Calculated properties

Experiment gives undoped La2O3 (P-3m1) a band gap of 5.4 eV (single crystal, optical absorption edge). HSE06@PBE predicts that the N_O defect (6-fold site) in La2O3 [C2/m] (1-in-18 doping, with -1% equibiaxial strain parallel to (11-20)) has a theoretical largest gap near EF of 2.283 eV and a highest spin moment of any atom of 0.271 μB.
DFT-HSE06 gives the P_O defect in LiH2OCl [Pmma] (substituted fraction x = 1/8) (remark: doubtful) a theoretical largest gap near EF of 2.739 eV.
In the lab, undoped ZnGeAs2 (I-42d) shows a band gap of 1.15 eV. r²SCAN+D3(BJ) predicts that Ti substituting for Ge in chalcopyrite ZnGeAs2 [I-42d] (1 in 10) has a theoretical largest gap near EF of 0.748 eV and a theoretical ε(lowest unoccupied) − ε(highest occupied) of 0.748 eV.
DFT-HSE06 predicts that Ba2YOsO6 [Fm-3m] (remark: not the ground state) has a theoretical largest gap near EF of 1.792 eV and a theoretical ε(lowest unoccupied) − ε(highest occupied) of 1.792 eV.
In the lab, SrTiO3 (perovskite, I4/mcm) shows a band gap of 3.25 eV (single crystal, 8 K, time-gated photoluminescence). HISS predicts that the Re_Ti defect in antiferrodistortive SrTiO3 (substituted fraction x = 1/8) (remark: doubtful) has a theoretical largest gap near EF of 2.222 eV.
In the lab, undoped LiGeSe2 (P-1) shows a band gap of 2.08 eV (UV-visible-NIR diffuse reflectance). DFT-HSE06 predicts that the Al_Ge defect (site 3 of 3) in LiGeSe2 [P-1] (substituted fraction x = 1/6) (remark: doubtful: the run may have ended in a false, metastable or unconverged electronic or spin state) has a theoretical largest gap near EF of 2.023 eV.
Experiment gives undoped CuAlS2 (chalcopyrite, I-42d) a band gap of 3.5 eV (direct). DFT-HSE06 predicts that the Mo_Cu defect in chalcopyrite CuAlS2 (substituted fraction x = 1/8) has a theoretical largest gap near EF of 1.630 eV, a theoretical ε(lowest unoccupied) − ε(highest occupied) of 1.630 eV, a net spin magnetization integrated over the cell of 5 μB and a highest spin moment of any atom of 3.098 μB.
DFT-r2SCAN predicts that the neutral V_O defect (next to 1 Al and 3 Ga) in Mg2Ga3AlO8 [R3m] (28-atom supercell) has a theoretical largest gap near EF of 1.621 eV and a theoretical ε(lowest unoccupied) − ε(highest occupied) of 1.621 eV.
DFT-HSE06 predicts that the Zn_Cd defect in BaCdS2 [Pnma] (substituted fraction x = 1/8) (remark: doubtful: this method may have relaxed the cell to another structure than the given one) has a theoretical largest gap near EF of 2.765 eV and a theoretical ε(lowest unoccupied) − ε(highest occupied) of 2.765 eV.
DFT-HSE06 predicts that Cs2NiCl5 [I4mm] has a theoretical largest gap near EF of 1.752 eV, a theoretical ε(lowest unoccupied) − ε(highest occupied) of 1.752 eV and a highest spin moment of any atom of 0.981 μB.
DFT-HSE06 predicts that the neutral V_Sn defect in Al2SnO5 [Cmcm] (48-atom supercell) has a theoretical largest gap near EF of 2.233 eV and a theoretical ε(lowest unoccupied) − ε(highest occupied) of 2.233 eV.
DD-r²SCANH predicts that F substituting for O (next to 2 Cr, 1 Sc and 1 Zn) in ScZnCrO4 [Imma] (1 in 16) (remark: doubtful: the run may have ended in a false, metastable or unconverged electronic or spin state) has a theoretical largest gap near EF of 2.064 eV, a theoretical ε(lowest unoccupied) − ε(highest occupied) of 0.000 eV, a net spin magnetization integrated over the cell of 0.500 μB and a highest spin moment of any atom of 3.057 μB.
mBJ gives the Fe_Sn defect in Zn2SnSiN4 [I-4] (substituted fraction x = 1/5) a theoretical largest gap near EF of 1.365 eV and a theoretical ε(lowest unoccupied) − ε(highest occupied) of 0.000 eV.
DFT-HSE06 predicts that As substituting for Se (10-fold site) in Sr2Bi2O2Se3 [C2/m] (1 in 9) has a theoretical largest gap near EF of 1.442 eV and a theoretical ε(lowest unoccupied) − ε(highest occupied) of 0.000 eV.
DFT-HSE06 predicts that Fr2ZnTe2 [C2/c] has a theoretical largest gap near EF of 2.492 eV and a theoretical ε(lowest unoccupied) − ε(highest occupied) of 2.492 eV.
DFT-HSE06 gives the Ru_Bi defect in Bi2Al4O9 [Pbam] (substituted fraction x = 1/4) a theoretical largest gap near EF of 2.240 eV, a theoretical ε(lowest unoccupied) − ε(highest occupied) of 2.240 eV, a net spin magnetization integrated over the cell of 1 μB and a highest spin moment of any atom of 0.644 μB.
When undoped Na2ZnGe2S6 (Cc) is measured, the band gap is 3.25 eV. BEEF-vdW gives the Hg_Na defect (6-fold site) in Na2ZnGe2S6 [Cc] (substituted fraction x = 1/8) a theoretical largest gap near EF of 1.074 eV and a theoretical ε(lowest unoccupied) − ε(highest occupied) of 0.105 eV.
r²SCANh gives a neutral vanadium self-interstitial in KVS2O8 [R-3] (36-atom supercell) a theoretical largest gap near EF of 2.643 eV, a theoretical ε(lowest unoccupied) − ε(highest occupied) of 0.000 eV, a net spin magnetization integrated over the cell of 11 μB and a highest spin moment of any atom of 2.345 μB.
DSH predicts that Rb3BiF6 [R3] has a theoretical largest gap near EF of 9.195 eV and a theoretical ε(lowest unoccupied) − ε(highest occupied) of 9.195 eV.
DFT-r2SCAN predicts that Hf substituting for Lu in Lu2Ti2O7 [C2/m] (1 in 6) has a theoretical largest gap near EF of 3.704 eV and a theoretical ε(lowest unoccupied) − ε(highest occupied) of 0.241 eV.
DFT (LDA) predicts that Tl substituting for In (next to 1 P and 3 S) in In5P3S3 [Pm] (1 in 15) has a theoretical largest gap near EF of 0.353 eV and a theoretical ε(lowest unoccupied) − ε(highest occupied) of 0.353 eV.
DFT-HSE06 gives BaTiNiAs2 [I-4m2] a theoretical largest gap near EF of 0.488 eV and a theoretical ε(lowest unoccupied) − ε(highest occupied) of 0.488 eV.
HISS gives Zn substituting for Si in SiS2 [P21/c] (1 in 12) a theoretical largest gap near EF of 3.153 eV, a theoretical ε(lowest unoccupied) − ε(highest occupied) of 0.602 eV, a net spin magnetization integrated over the cell of 2 μB and a highest spin moment of any atom of 0.399 μB.
DFT-HSE06 predicts that the Pb_Ag defect in FrAg2CuSe2 [C2/m] (substituted fraction x = 1/8) has a theoretical largest gap near EF of 0.753 eV, a theoretical ε(lowest unoccupied) − ε(highest occupied) of 0.709 eV, a net spin magnetization integrated over the cell of 1 μB and a highest spin moment of any atom of 0.239 μB.
As measured, SrO (Fm-3m) has a band gap of 5.7 eV. DFT-HSE06 gives rock-salt SrO [Fm-3m] a theoretical largest gap near EF of 4.782 eV and a theoretical ε(lowest unoccupied) − ε(highest occupied) of 4.782 eV.
DFT-PBEsol gives a neutral In-on-Al antisite (site 1 of 3) in In3GaAl3P7 [Imm2] (28-atom cell) a theoretical largest gap near EF of 1.371 eV and a theoretical ε(lowest unoccupied) − ε(highest occupied) of 1.371 eV.
SCAN0 gives the neutral V_Y defect (site 1 of 2) in Y2Sc3InN6 [Pmm2] (24-atom supercell) (remark: doubtful: the moment doesn't fit the electron count, so bands are partly filled on this k-mesh) a theoretical largest gap near EF of 0.743 eV, a theoretical ε(lowest unoccupied) − ε(highest occupied) of 0.000 eV, a net spin magnetization integrated over the cell of 2.5 μB and a highest spin moment of any atom of 0.488 μB.
When Ga2PAs (alloy, F-43m) is measured, the band gap is 2.0 eV (300 K). DFT-HSE06 gives Ga2PAs [Pm] a theoretical largest gap near EF of 1.931 eV and a theoretical ε(lowest unoccupied) − ε(highest occupied) of 1.931 eV.
DFT (LDA) predicts that K2CdCl4 [C2/m] has a theoretical largest gap near EF of 3.422 eV and a theoretical ε(lowest unoccupied) − ε(highest occupied) of 3.422 eV.
DFT-r2SCAN gives the Fe_Co defect in HCoOCl [P63mc] (25% Fe substitution) (remark: doubtful: the run may have ended in a false, metastable or unconverged electronic or spin state) a theoretical largest gap near EF of 1.213 eV and a theoretical ε(lowest unoccupied) − ε(highest occupied) of 0.000 eV.
In experiments on Ba5Ta4O15 (P-3m1), the band gap is 3.9 eV (layered perovskite type, powder). DFT-HSE06 gives Ba5Ta4O15 [P-3m1] a theoretical largest gap near EF of 4.652 eV and a theoretical ε(lowest unoccupied) − ε(highest occupied) of 4.652 eV.
DFT-HSE06 predicts that Ca substituting for Sr in Sr2ScTaO6 [C2/m] (1 in 6) has a theoretical largest gap near EF of 5.098 eV and a theoretical ε(lowest unoccupied) − ε(highest occupied) of 5.098 eV.